DFT results

With DFT-r2SCAN, we obtain for post-perovskite calcium ruthenium trioxide a volume of 11.2 Å³/atom. When CaRuO3 (Pnma) is measured, the volume is 11.29 Å³/atom (diffraction).
Calculations on half-Heusler HfCoBi with DFT-r2SCAN yield a main Raman peak position of 219 cm⁻¹, a strongest Raman peak area as % of total spectral area of 83, a Raman scattering efficiency of the most intense mode of 7800 ×10⁻⁹ per cm per sr, a Raman efficiency summed over all modes of 9400 ×10⁻⁹ per cm per sr and a Tr(ε∞)/3 of 18.21.
Calculations on orthorhombic lithium thioindate with DFT-r2SCAN yield a refractive index for polarisation parallel to the a-axis of 2.149, a refractive index nb (E ∥ b) of 2.114 and a refractive index for light polarized along the c axis of 2.156. As measured, it has a refractive index of 2.1508 (single crystal, at 1400 nm, middle principal value, as-grown) and a refractive index of 2.2011 (single crystal, at 600 nm, least principal value, as-grown).
Calculations on holes in CuPt-ordered In0.5Ga0.5As with HSE06+SOC yield a maximum S²σ/τ at 300 K of 6.3 ×10¹⁰ W/(m K² s), a maximum S²σ/τ at 600 K of 22 ×10¹⁰ W/(m K² s) and a maximum S²σ/τ at 900 K of 44 ×10¹⁰ W/(m K² s).